DFT results

Within phonons alone in r²SCAN, at 300 K, Li2RhAl (No. 216) is found to have an electron mean free path λ at 300 K (r2SCAN) of 13.3 nm. ZrTc2 (No. 194) was studied in r²SCAN, from the optical spectrum, where its ω_p,intra equals 3.89 eV. Within DFT-r2SCAN, LaIr2GeSi (No. 107) is found to have an electrical resistivity due to phonon scattering at 300 K along the least resistive direction of 9.63 micro-ohm cm, a ratio of the largest to the smallest principal resistivity of 3.02, a phonon-limited resistivity at 77 K from the Ziman formula (r2SCAN) of 2.79 micro-ohm cm, a r2SCAN relative temperature coefficient of the electron-phonon resistivity, d(ln ρ)/dT, at 300 K of 0.37 % per K, a τ_Drude (300 K, r2SCAN) of 17.0 fs and a plasma energy ħω_p (r2SCAN) of 4.08 eV. AgI (No. 160) was studied in DFT-r2SCAN, where its ΔH_f equals -0.3 eV atom⁻¹. Experimentally, AgI (phase not stated) has a formation enthalpy of -62.38 kJ/mol (298 K). Within DFT-r2SCAN, Rb4Au3 (I-43d) is found to have a net magnetic moment μ of 0.0 μB per atom. Within r²SCAN, of the electrons alone, at long wavelengths, RhSbAs (P21/c) is found to have a refractive index n of 5.093 and an optical birefringence of 0.551. NaTl-type LiCd (No. 227) was studied in DFT-r2SCAN, where its net magnetic moment μ equals 0.0 μB per atom. Within r²SCAN+rVV10, TlBH4 (No. 216) is found to have a Raman scattering efficiency of the strongest peak in the 1500–3000 cm⁻¹ range of 772.6 10⁻⁹ per cm and steradian. MgNi (No. 123) was studied in DFT-r2SCAN, where its net magnetic moment μ equals 0.0 μB per atom. TlAlTeO6 (No. 149) was studied in DFT-HSE06, where its net magnetic moment μ equals 0.0 μB per atom. Within DFT-r2SCAN, Ir2AlGe2 (P-3m1) is found to have a mean atomic volume of 16 A^3/atom. Within DFT-r2SCAN, KLi2Br3 (No. 36) is found to have a net magnetic moment μ of 0.0 μB per atom. Within r²SCAN+rVV10, Ca2VN3 (No. 15) is found to have a mean atomic volume of 14 A^3/atom. Experimentally, it has a volume of 14.09 Å³/atom (293 K, diffraction). PrZrO2N (No. 14) was studied in Boltzmann equation in r²SCAN, where its r2SCAN BTE coherent share of κ_lat at 300 K equals 11 %, its mean κ_lat at T = 300 K obtained by solving the phonon Boltzmann equation with r2SCAN force constants equals 5.41 W m⁻¹ K⁻¹, its ratio of the largest to the smallest principal lattice thermal conductivity at 300 K calculated with r2SCAN equals 1.2, its smallest principal value of the lattice thermal conductivity tensor at 300 K calculated with the r²SCAN functional equals 5.00 W m⁻¹ K⁻¹ and its mean relative phonon linewidth at 300 K (r2SCAN) equals 2.6 %. Within r²SCAN+rVV10, PbI2 (Pnma) is found to have a mass density of 6.68 g/cc, an energy relative to the most stable decomposition products of 40 meV atom⁻¹ and an atomization energy per atom of 2.70 eV atom⁻¹. In the lab, PbI2 (P-3m1) shows a cohesive energy of 139.7 kcal/mol. In the lab, PbI2 (hexagonal, layered, P-3m1) shows a density of 6.2 g/cm³. Within r²SCAN, of the electrons alone, HgSb2S4 (No. 12) is found to have a refractive index n of 2.896 and an optical birefringence of 0.642. SrLa2Ta2N6 (No. 139) was studied in DFT-HSE06, where its calculated band gap equals 0.8 eV. BaZnO2 (No. 152) was studied in r²SCAN+rVV10, where its maximum electromechanical coupling coefficient k_t² equals 3.4 %, its maximum longitudinal piezoelectric coefficient d_33 equals 11.7 pC/N, its highest longitudinal piezoelectric stress constant equals 0.75 C/m², its maximum e31,f equals 1.18 C/m², its largest g_33 over all crystal orientations equals 90.1 mV m/N and its (e31,f²/ε)_max equals 12.0 GPa. Within DFT-PBEsol, K2Ir4BP3 (No. 99) is found to have a ΔH_f of -0.5 eV atom⁻¹. Within r²SCAN+rVV10, GeClF (No. 14) is found to have a mean atomic volume of 22 A^3/atom. Within DFT-r2SCAN, NaBiF4 (No. 143) is found to have a calculated band gap of 5.5 eV. RaNbO3F (No. 36) was studied in DFT-r2SCAN, where its mean atomic volume equals 16 A^3/atom. Within strained cells' levels (r²SCAN, without spin-orbit coupling), spinel Hf3N4 (temperature: 300, bands: hse06, carriers: electrons, doping: 19) is found to have an electron DP constant of 4.1 eV. Na2S4O6·2H2O (No. 5) was studied in DFT-r2SCAN, where its mass density equals 2.12 g/cc, its energy relative to the most stable decomposition products equals 40 meV atom⁻¹ and its atomization energy per atom equals 3.85 eV atom⁻¹.